First-principles data

Formula & Space group & System & Method & Result & observed \\
\hline
tetragonal Ba3In2O6 & I4/mmm & - & DFT-LDA & calculated smallest direct gap 1.472 eV & - \\
rhombohedral ScGaN2 & R-3m & uniaxial strain ε = +2% along [0001] & r2SCAN+rVV10 & calculated smallest direct gap 3.213 eV & - \\
AlBr2I & P-1 & at 2 GPa & HSE06+D3 & calculated smallest direct gap 4.320 eV & - \\
tetragonal BaMgSnSe4 & P4/nbm & - & RS-DDH & calculated smallest direct gap 3.116 eV & - \\
Sr2LuPO6 & Fm-3m & started as Fm-3m & DD-RSH-CAM & calculated smallest direct gap 8.333 eV & - \\
monoclinic Rb3AlGa2O6 & C2/m & - & hybrid DFT (HSE06) & calculated smallest direct gap 5.110 eV & - \\
rhombohedral Sc2OSeF2 & R-3m & cell parameters taken from Lu2OSeF2 & DFT (r2SCAN) & calculated smallest direct gap 1.938 eV & - \\
trigonal Sr3Cu2Mg2P4 & P-3m1 & - & OFR2 & calculated smallest direct gap 1.151 eV & - \\
monoclinic NaHTe & C2 & - & HSEsol & calculated smallest direct gap 3.263 eV & - \\
rhombohedral Sb2Se2Te & R3m & uniaxial strain ε = -1.2% along [1-100] & r2SCAN+rVV10 & calculated smallest direct gap 0.525 eV & - \\
rhombohedral ScGaZnO4 & R3m & +0.75% (0001) biaxial strain & rVV10 & calculated smallest direct gap 2.085 eV & - \\
monoclinic Zn2Sn2As3Sb & C2 & -1.6% (001) biaxial strain & hybrid DFT (HSE06) & calculated smallest direct gap 0.532 eV; energy relative to the unstrained cell 4.764 meV/atom; mean in-plane stress, positive in tension -1.741 GPa & - \\
beta-NaS & P63/mmc & +3% (0001) biaxial strain & PBE0@PBE & calculated smallest direct gap 3.200 eV & - \\
orthorhombic Tl2PdCl3Br & Amm2 & +1.6% [001] uniaxial strain, lateral dimensions fixed & hybrid DFT (HSE06) & calculated smallest direct gap 2.676 eV & - \\
orthorhombic CsTlSiCl5Br & Imm2 & cell parameters taken from CsTlGeCl5Br & hybrid DFT (HSE06) & calculated smallest direct gap 4.251 eV & - \\
trigonal CsZnBiF6 & P312 & -0.5% (10-10) biaxial strain & hybrid DFT (HSE06) & calculated smallest direct gap 6.176 eV & - \\
hexagonal ZnTe & P63mc & - & DD-r2SCANH & calculated smallest direct gap 2.583 eV & ZnTe (P63mc): band gap = 2.3 eV (nanostructure, micro-photoluminescence of single nanowires at room temperature) \\
monoclinic Na5H3F2 & C2/m & - & hybrid DFT (HSE06) & calculated smallest direct gap 6.021 eV; hole mass (harmonic mean over directions) 1.586 m_e & - \\
Zn2Ga2O5 & R3m & on the lattice of Cd2Ga2O5 & HSE12 & calculated smallest direct gap 2.810 eV & - \\
tetragonal Be2Cd2STe3 & P-4m2 & cell parameters taken from Be2Zn2STe3 & PBEsol+D3 & calculated smallest direct gap 0.846 eV & - \\
monoclinic SnPbGe4S2Te4 & Cm & (001)-plane biaxial strain: +3%, cell clamped out of plane & BLYP & calculated smallest direct gap 0.868 eV & - \\
orthorhombic Sc2GaN3 & Pmmm & - & DFT (r2SCAN) & calculated smallest direct gap 1.002 eV & - \\
tetragonal scheelite BiVO4 & I41/a & +1% (001) biaxial strain & DFT (r2SCAN) & calculated smallest direct gap 2.506 eV & - \\
CaZrPbO5 & P-1 & - & HISS+SOC & calculated smallest direct gap 3.951 eV & - \\
triclinic ZnGaAlSe3Te & P1 & - & hybrid DFT (HSE06) & calculated smallest direct gap 2.572 eV & - \\
rhombohedral Al2NP & R3m & 5 GPa & hybrid DFT (HSE06) & calculated smallest direct gap 0.330 eV & - \\
orthorhombic SiTe & Cmc21 & - & HSE06+D3(BJ) & calculated smallest direct gap 1.274 eV & - \\
rhombohedral BaZnO2 & R-3m & 1 GPa & MGGAC & calculated smallest direct gap 3.617 eV & - \\
rhombohedral Li3AgCl4 & R3m & +2% (0001) biaxial strain & DD-PBE0 & calculated smallest direct gap 6.079 eV & - \\
NaInO2 & I-42d & - & AK13 & calculated smallest direct gap 3.077 eV & NaInO2 (rhombohedral delafossite, R-3m): band gap = 3.9 eV (powder, diffuse reflectance spectroscopy) \\
rhombohedral Ba3Lu4O9 & R32 & - & r2SCAN+D3(BJ)-ATM & calculated smallest direct gap 3.617 eV & Ba3Lu4O9 (R3): band gap = 5.64 eV (powder, diffuse reflectance) \\
tetragonal In4AlAs5 & I-4 & - & DFT (r2SCAN) & calculated smallest direct gap 0.564 eV & - \\